Simulation summary

Within r2SCAN+rVV10, Ga₃In₁₆Sb₂₅ in P3m1, No. 156 (NM calculation) is found to have a formation energy from the elements of -0.14 eV atom⁻¹. AlAs₉In₈ in I4̄m2, No. 119 was studied in r2SCAN+rVV10, where its net spin moment equals 0.00 μB per atom. As₆Ca₆Dy₄S₃(1 0 1̄) surface in C2/m, No. 12 was studied in r²SCAN, where its γ_surf equals 0.58 J m⁻². Within r²SCAN, orthorhombic SiAs2 in Pbam is found to have an atomic volume of 24.7 Å³ per atom. In experiments on SiAs2 (Pa-3), the volume is 18.21 Å³/atom (diffraction). The (191) surface of Ni2Pd4Pt3 in Cmmm was studied in r²SCAN, where its γ_surf equals 1.68 J m⁻². Within r2SCAN+rVV10, Nb₃O₈Tl in C2/m, No. 12 is found to have a modulus of rigidity (G) of 20 GPa and an elastic modulus (E) of 54 GPa. Within HSE06, BiO₄Sc in P2/c, No. 13 is found to have a calculated minimum direct band gap of 2.65 eV. Within r²SCAN, BNZr₄ in Imma, No. 74 is found to have a calculated energy gap of 0.00 eV. B₁₆LiMg₇ in P6/mmm, No. 191 was studied in r²SCAN, where its fully quasi-harmonic mean linear thermal expansivity at T = 300 K computed with r2SCAN equals 9.6 ×10⁻⁶ K⁻¹ and its r²SCAN fraction of the positive part of CTE(300 K) compensated by modes with γi < 0 equals 0.00 %. The (115) surface of CsNaSiAs2 in Fddd was studied in r²SCAN, where its γ_surf equals 0.29 J m⁻². Within r2SCAN+rVV10, ordered InTe₀.₅Se₀.₅ in P6̄m2, No. 187 is found to have a formation energy from the elements of -0.53 eV atom⁻¹. Within r²SCAN, Ag₁₅Al₁₆InS₈Se₂₄ in P1, No. 1 (temperature: 300, carriers: electrons, doping: 19) is found to have a thermoelectric power factor (PF) anisotropy ratio, best/worst axis, with electron doping optimised for the best axis (AMSET, T = 300 K) of 1.2, a peak dimensionless figure of merit for electron carriers at 300 K with an assumed phonon thermal conductivity κph of 0.15, an electron deformation potential of 4.8 eV, a clamped-ion permittivity ε∞ used for AMSET transport calculations of 6.1 and an AMSET input static dielectric constant ε0 of 9.0. Within r2SCAN+rVV10, B₂CrO₆(3 0 1) surface in I4̄2m, No. 121 (NM calculation) is found to have an ionization energy of 7.73 eV. Within r2SCAN+rVV10, SeZn(1 1 0) surface is found to have a CBM depth below vacuum (semi-local functional) of 4.06 eV and an ionization energy (IE) calculated with a semilocal XC functional of 5.93 eV. Experiment gives it an electron affinity of 4.12 eV ((110) face, photoemission ionisation energy minus band gap) and an ionisation energy of 6.82 eV ((110) face, photothreshold). Within r²SCAN, BCo₁₆Fe₈Sn₇ in Fm3̄m, No. 225 is found to have a theoretical density of 9.07 g/cm3, an energy above the convex hull of competing phases of 114 meV per atom, a crystal binding energy relative to isolated atoms of 4.45 eV atom⁻¹ and a DOS(EF) of 0.14 per eV per atom. Within RPBE, Au₃KPb₆(1 0 1̄) surface in P2₁/m, No. 11 (remark: relaxed again to a volume 9% larger than its try's) is found to have an Ead of H using RPBE of 0.53 eV, an Ead of O using RPBE of 0.94 eV and a RPBE adsorption energy of H relative to that of O of -0.40 eV.